Calculated properties

Ca2Al2Te5 (space group P-3m1) by r²SCAN+D3(BJ) → formation enthalpy -1.1 eV per atom
MnPb2 intermetallic (space group I4/mcm) by r²SCAN (remark: not the ground state; doubtful) → elastic Debye temperature θ_D 158.3 K
V6Cu3Ag (space group Amm2), +1% biaxial strain in the (100) plane by r²SCAN → mean atomic volume 13 Å^3/atom
Y3Mn2In3 intermetallic (space group P-62m) by SevenNet-l3i5 (machine-learned potential) (remark: doubtful: it relaxed to a cell whose proportions differ from the given one's by over 8%) → compression modulus 55 GPa
barium magnesium uranium oxide Ba2MgUO6 (space group Fm-3m), (111) in-plane biaxial strain of +3%, no out-of-plane cell relaxation by r²SCAN (remark: without LO-TO splitting) → highest optical phonon frequency at Γ 709 cm^-1 [expt.: unstrained Ba2MgUO6 (Fm-3m): highest zone-centre phonon 753 cm⁻¹ (powder, Raman)]
Cu4P2O9 (space group Pnma) by r²SCAN+rVV10 → magnetic moment 0.3 μB per atom
CaAuCd3 intermetallic (space group I4mm) by HSE12+SOC → calculated bandgap energy 0.0 eV
PtAg3Cu4 intermetallic (space group Pmm2), +0.75% isotropic strain within the (010) plane by r²SCAN → density of states within about 0.2 eV of the Fermi energy 0.232 states/eV per atom, strain energy per atom 0.761 meV atom⁻¹, average in-plane stress (tensile positive) 0.981 GPa
Ca2Pd3Ga intermetallic (space group R-3m) by PBEsol → calculated bandgap energy 0.0 eV
AgInSeTe (space group R3m), +2.4% isotropic strain within the (0001) plane by TM → density of states within about 0.2 eV of the Fermi energy 0.258 states/eV per atom, strain energy per atom 7.788 meV atom⁻¹, average in-plane stress (tensile positive) 1.773 GPa
TaMnIr2 intermetallic (space group P4/mmm), 120-degree spiral spin configuration by BLYP → maximum local spin moment 2.678 μ_B
ruthenium selenide RuSe4 (space group C2/m) by PBEsol → mean atomic volume 21 Å^3/atom
SrPb2SnTe3S (space group Pm), uniaxial strain ε = -1% along [100] by HSE06 → calculated E_g (direct) 1.286 eV, hole effective mass (harmonic mean over directions) 0.149 m_0, strain energy per atom 0.367 meV atom⁻¹, uniaxial normal stress (compression negative) -0.343 GPa
N (elemental nitrogen) (space group Immm), pressure: 3 GPa by rev-vdW-DF2 → conduction-band effective mass 1.45 m_0
Rb2NaSbO4 (space group I-4) by PBEsol → conduction-band effective mass 0.45 m_0
Mg5Be2Se3Te4 (space group R3m) by HSE06 → formation enthalpy -1.0 eV per atom